When BiMnVO$_{5}$ (#2) is calculated with r2SCAN+U+rVV10, the heat of formation is -2.06 eV per atom. We ran r2SCAN+rVV10 on CsFeBr4 (I41/a) and found that its site magnetic moment (max.) is 3.78 Bohr magnetons, its μ$_{0M}$ is 0.00 T and its magnetic energy difference ΔE = E$_{other}$ − E$_{FM}$ (lowest-energy other order) is -4 meV per magnetic atom. We ran DFT-PBE on PrFe4P12 (Im-3) (remark: 4f moments left out) and found that its magnetization M is 0.00 Bohr magnetons per atom. When Zr2IBr3 (Pm) is calculated with r2SCAN+rVV10, the crystal density is 5.51 g/cm3 and the cohesive energy is 4.35 eV per atom. When CsMnF$_{6}$ (#205) is calculated with r2SCAN+U, the volume per atom is 17.3 Å³ per atom. We ran DFT (r2SCAN) on RbNaAl2H4 (P21/m) and found that its magnetization M is 0.00 Bohr magnetons per atom. As measured, Fe2O3 (R-3c) has a volume of 10.04 Å³/atom (diffraction). We ran DFT-PBE on Fe$_{2}$O$_{3}$ (#60) and found that its volume per atom is 15.9 Å³ per atom. We ran r2SCAN+U on Mn2FeNbO6 (R3) and found that its crystal density is 5.27 g/cm3 and its energy relative to the most stable decomposition products is 36 meV/atom. When Sm2Mg3Cd (P4/mmm) is calculated with DFT (r2SCAN), the crystal density is 5.09 g/cm3, the energy relative to the most stable decomposition products is 55 meV/atom and the density of states at the Fermi level is 0.53 per eV per atom. When Ba$_{3}$CdN (#63) is calculated with DFT (r2SCAN), the crystal density is 5.07 g/cm3, the cohesive energy is 2.78 eV per atom and the density of states at the Fermi level is 0.468 per eV per atom. We ran DFT (r2SCAN) on RbCuF4 (P4/nmm) and found that its site magnetic moment (max.) is 1.09 Bohr magnetons, its μ$_{0M}$ is 0.00 T and its magnetic energy difference ΔE = E$_{other}$ − E$_{FM}$ (lowest-energy other order) is -230 meV per magnetic atom. We ran DFT (r2SCAN) on Ta$_{4}$Co$_{3}$Sn$_{4}$ (#215) (spin-paired calculation) and found that its crystal density is 11.34 g/cm3, its cohesive energy is 5.43 eV per atom and its density of states at the Fermi level is 0.29 per eV per atom. When KNi$_{4}$Te$_{4}$ (#139) is calculated with r2SCAN+rVV10, the volume per atom is 22.3 Å³ per atom. When NaHfTaWO$_{8}$ (#82) is calculated with hybrid DFT (HSE06), the calculated minimum direct energy gap is 4.96 eV. When Cu$_{3}$PtTe$_{2}$I$_{3}$ (#164) is calculated with r2SCAN+rVV10, the volume per atom is 26.3 Å³ per atom. When NaPd$_{3}$H$_{6}$ (#65) is calculated with DFT (r2SCAN), the crystal density is 6.56 g/cm3, the energy relative to the most stable decomposition products is 52 meV/atom, the cohesive energy is 2.87 eV per atom and the density of states at the Fermi level is 0.15 per eV per atom. We ran DFT (r2SCAN) on Cs2AgSbF11 (P1) (remark: the magnetic order is undecided) and found that its magnetization M is 0.07 Bohr magnetons per atom. In experiments on Ca2Al2O5 (Ima2), the density is 3.481 g/cm³ (X-ray density). When Ca$_{2}$Al$_{2}$O$_{5}$ (#26) is calculated with DFT (r2SCAN), the crystal density is 3.48 g/cm3, the energy relative to the most stable decomposition products is 15 meV/atom and the cohesive energy is 6.13 eV per atom. We ran DFT (r2SCAN) on RbSrF$_{3}$ (#62) and found that its crystal density is 3.80 g/cm3, its energy relative to the most stable decomposition products is 41 meV/atom and its cohesive energy is 4.69 eV per atom. We ran DFT (r2SCAN) on Mn$_{3}$IrSi (#198) and found that its volume per atom is 13.9 Å³ per atom. We ran r2SCAN+rVV10 on KCdInSb2 (I-4m2) and found that its magnetization M is 0.00 Bohr magnetons per atom. We ran hybrid DFT (HSE06) on Li$_{2}$ThSe$_{3}$ (#146) and found that its calculated minimum direct energy gap is 3.51 eV. We ran DFT-PBE on Li$_{2}$CaSn (#194) and found that its volume per atom is 25.9 Å³ per atom. When GeTa$_{2}$Te$_{4}$ (#14) is calculated with DFT (r2SCAN), the magnetization M is 0.00 Bohr magnetons per atom.